Simulation summary

Calculations on Y4N2Po3 [C2/m] with HSE yield a calculated electronic band gap of 0.7 eV.

With r²SCAN+rVV10, we obtain for Sr5LaSn4O14 (strontium lanthanum tin oxide) [Cm] an average volume per atom of 14 A^3/atom.

With r²SCAN, we obtain for the (10-10) surface of AgZnAl intermetallic [P-3m1] a vacuum work function of 4.3 eV.

With DD-r²SCANH with spin-orbit coupling, we obtain for K2HgTe (potassium mercury telluride) [Fm-3m] a calculated electronic band gap of 2.6 eV.

With r²SCAN, we obtain for the (114) surface of FeRh2Zn [I4/mmm] a specific surface energy of 2.1 J/m².

Calculations on Li2CdCl4 [Fd-3m] with r²SCAN+rVV10 yield an average volume per atom of 21 A^3/atom.

With HSE, we obtain for MgZn2O3 (magnesium zinc oxide) [Cmc21] an average volume per atom of 12 A^3/atom.

Calculations on stibiotantalite (TaSbO4) with HSE yield an average volume per atom of 14 A^3/atom. Experiment gives TaSbO4 (Pnna) a volume of 13.37 Å³/atom (diffraction).

With r²SCAN, we obtain for KWO3F [P21/m] a bulk modulus B0 of 40 GPa.

Calculations on a (0001)-oriented BaSiC3 surface [P6/mmm] with r²SCAN yield a specific surface energy of 0.4 J/m².

With r²SCAN, we obtain for AcFe9Si4 (actinium iron silicide) [R-3m] a formation energy of -0.3 eV per atom.

Calculations on the (0001) surface of ScInS2 (scandium indium sulfide) [R-3m] with r²SCAN+rVV10 (remark: may be polar) yield a specific surface energy of 0.7 J/m².

Calculations on the (110) surface of Mg2ZrO4 (magnesium zirconium oxide) [P4122] with r²SCAN yield a specific surface energy of 1.3 J/m².

Calculations on Cu3Ga2IrO6 (copper gallium iridium oxide) [C2/m] with r²SCAN yield a calculated density of 7.57 g/cm³, a formation energy ΔEcp relative to the most competing phases of 45 meV atom⁻¹ and a cohesive energy per atom of 4.67 eV per atom.

Calculations on Ca2Rh12As7 [P-6] with r²SCAN+rVV10 yield a calculated electronic band gap of 0.0 eV.

With DD-r²SCANH with spin-orbit coupling, we obtain for pre-perovskite lead(II) titanate an excess of the smallest direct bandgap over the fundamental bandgap at the DD-r2SCANH level of 0.00 eV.

Calculations on Hg2Al4SnSiAs8 [C2] with r²SCAN+rVV10 yield a shear modulus μ of 37 GPa and a Young's modulus of 94 GPa.

With DFT-LDA, we obtain for ZrIrZn intermetallic [Cmcm] a magnetic moment per atom of 0.0 μ_B/atom.

Calculations on OsSiTe [P21/c] with r²SCAN+rVV10 yield a calculated density of 9.89 g/cm³, a cohesive energy per atom of 5.36 eV per atom and an electronic density of states at the Fermi level N(EF) of 0.593 per eV per atom.

Calculations on Be2GaGeSiN5 [C2221] with r²SCAN yield an ε_elec from r2SCAN of 4.74.

Calculations on a neutral V_O center in Pb2Gd2O7 (lead gadolinium oxide) [Fd-3m] (under oxygen-rich conditions) with r²SCAN yield a ΔEf of 2.1 eV.

Calculations on pyrite-type nickel diarsenide with DFT-LDA yield an average volume per atom of 15 A^3/atom. Experiment gives NiAs2 (Pa-3) a volume of 16.01 Å³/atom (diffraction).

Calculations on NiZnSi (nickel zinc silicide) [F-43m] with r²SCAN yield a calculated electronic band gap of 0.0 eV.

With r²SCAN+rVV10, we obtain for ordered Ga1.5Al0.5O3 [Pna21] a shear modulus μ of 86 GPa and a Young's modulus of 226 GPa.

Calculations on Cu2NiMn3O8 [Cm] with r²SCAN+U (remark: the magnetic order is undecided) yield a largest atomic magnetic moment of 3.94 μ_B, a μ0M of 0.72 T and an energy advantage of parallel spin alignment over the best alternative arrangement of -23 meV per magnetic atom. In the lab, CuNi0.5Mn1.5O4 (alloy, spinel) shows a saturation moment per atom of 0.45 μB (4.2 K).

Calculations on the (110) surface of NiZn3 [I4/mmm] (no spin) with r²SCAN yield a vacuum work function of 4.6 eV.

Calculations on germanium(II) sulfide [P21/m] with r²SCAN+rVV10 yield a calculated density of 4.17 g/cm³ and a cohesive energy per atom of 3.83 eV per atom. As measured, GeS (Pnma) has a cohesive energy of 715 kJ/mol (heats of formation). As measured, GeS (amorphous) has a density of 3.31 g/cm³.

Calculations on Sr2CuO2Cl [R-3m] with r²SCAN yield a formation energy of -2.4 eV per atom.

Calculations on Ti2CoRu2Si (titanium cobalt ruthenium silicide) [P-3m1] with r²SCAN yield a bulk modulus B0 of 225 GPa.

Calculations on Lu2BiInS6 [C2/m] with r²SCAN+rVV10 yield a shear modulus μ of 17 GPa and a Young's modulus of 44 GPa.

With r²SCAN+rVV10, we obtain for Ag2BeSiSe2S2 [Pc] an electron effective mass in the lightest direction of 0.22 m_0, a largest principal value of the conduction-band effective mass tensor of 0.25 m_0, a splitting between the lowest and next conduction bands at the conduction band minimum of 0.61 eV, a closest approach in energy of the next band to the lowest conduction band in the vicinity of the CBM of 0.49 eV, an energy separation between the CBM and the opposite-spin conduction band edge of 0.00 eV and a hole effective mass in the lightest direction of 0.42 m_0.

With r²SCAN, we obtain for Hf5Pb2B8 (hafnium lead boride) [C2/m] an average volume per atom of 13 A^3/atom.